DFT results

cubic Cs2AgYF6 in Fm-3m, no. 225 was studied in DFT (r2SCAN), where its calculated VBM–CBM gap equals 3.9 eV. Within hybrid DFT (HSE06), tetragonal Pb3ZrTi2O9 in P4mm, no. 99 is found to have a calculated VBM–CBM gap of 3.1 eV. monoclinic HfTa2Nb3C6 in Cm, no. 8 ((100) biaxial strain, ε = -3%) was studied in DFT (r2SCAN), where its calculated VBM–CBM gap equals 0.0 eV. Within rev-vdW-DF2, WCr3O12 in Pm (remark: doubtful) is found to have a calculated VBM–CBM gap of 1.0 eV. cubic SrH2 in Fm-3m, no. 225 was studied in GW (G0W0@PBEsol), where its calculated VBM–CBM gap equals 2.7 eV. Within r2SCAN+D4, orthorhombic BaSrF2Cl2 in Imma, no. 74 ([010] axis strained uniaxially by -0.5%) is found to have a calculated VBM–CBM gap of 6.2 eV. As measured, RbBr (Fm-3m) has a band gap of 7.4 eV (rocksalt). rock-salt RbBr was studied in HSE06@PBE, where its calculated VBM–CBM gap equals 5.5 eV. Within DFT (PBE), double perovskite Ba2LiOsO6 ((111) biaxial strain, ε = +0.75%) is found to have a calculated VBM–CBM gap of 0.0 eV. Within rev-vdW-DF2, AlB3N4 in Imm2 (at 3 GPa) is found to have a calculated VBM–CBM gap of 1.9 eV. In the lab, HfO2 (monoclinic, P21/c) shows a band gap of 5.7 eV. ferroelectric orthorhombic HfO2 was studied in hybrid DFT (HSE06), where its calculated VBM–CBM gap equals 6.0 eV. When unstrained ZrTiO4 (alloy, Pbcn) is measured, the band gap is 3.65 eV (diffuse reflectance at room temperature). Within DFT (PBE), monoclinic ZrTiO4 in C2/m, no. 12 ([010] axis strained uniaxially by +1.6%) is found to have a calculated VBM–CBM gap of 3.3 eV. Within HSE06@PBE, trigonal GaAl3In2N6 in P3m1, no. 156 is found to have a calculated VBM–CBM gap of 1.9 eV. Measurements on Al0.5In0.5N (alloy, wurtzite, P63mc) find an optical gap of 2.56 eV (film, sputtered on sapphire, degenerate n-type 10^20-10^21 cm-3, Burstein-Moss shifted). trigonal InAlN2 in P3m1, no. 156 (at a pressure of 6 GPa) was studied in GW (G0W0@PBE), where its calculated VBM–CBM gap equals 1.9 eV. In the lab, FeSi (P213) shows a band gap of 0.06 eV (electrical transport). Within r2SCANh, ε-FeSi in P213 (remark: doubtful: the step to a band edge, which was taken from another method's bands, may not hold here) is found to have a calculated VBM–CBM gap of 1.0 eV. monoclinic Ga3AlPAs3 in Pm, no. 6 was studied in hybrid DFT (HSE06), where its calculated VBM–CBM gap equals 1.9 eV. monoclinic In3Al5Sb8 in Cm, no. 8 ((010) biaxial strain, ε = +1%) was studied in DFT (r2SCAN), where its calculated VBM–CBM gap equals 1.0 eV.